- LiAlCr4S8 (lithium aluminum chromium sulfide) (F-43m): r²SCAN field gradient Vzz (Li) 0.00 ×10²¹ V/m², field gradient Vzz (Al) 0.082 ×10²¹ V/m², field gradient's asymmetry (Al) 0.00, quadrupole coupling size (Al) 0.291 MHz, highest NQR line (Al) 0.087 MHz, field gradient Vzz (Cr) -0.56 ×10²¹ V/m²
- Cr-Fe-Ni compound CrFe2Ni (I4/mmm): r²SCAN site moments (Cr) -2.79 μB, site moments (Fe) 2.74 μB, site moments (Ni) 0.35 μB
- (CH6N3)(BF4) (R3m): HSE calculated band gap 7.35 eV; vs expt.: optical gap 6.42 eV (UV transmission cut-off edge)
- MgWPd6 (P4/mmm): r²SCAN reflectance (450 nm) 63 %, reflectance (550 nm) 62 %, reflectance (633 nm) 62 %, reflectance (650 nm) 63 %
- GdNi2Hg (Pmma): r²SCAN sizes of spin moments (with spin-orbit coupling, Gd) 7.01 μB, sizes of spin moments (with spin-orbit coupling, Ni) 0.18 μB
- RuRh5Pt6 (Immm), 99Ru Mössbauer spectrum: r²SCAN isomer shift against Ru metal (Ru) -0.29 mm/s, quadrupole coupling (Ru) 0.07 mm/s, field gradient Vzz (Ru) 0.86 ×10²¹ V/m², field gradient's asymmetry (Ru) 0.72
- CsMnPuI6 (cesium manganese plutonium iodide) (P312): r2SCAN+U+rVV10 nearest neighbours (Mn–I) 2.93 Å, nearest neighbours (Pu–I) 3.10 Å, nearest neighbours (Cs–I) 3.77 Å
- Ba2Ag2F7 (barium silver fluoride) (C2/m): r²SCAN energy of formation -2.75 eV/atom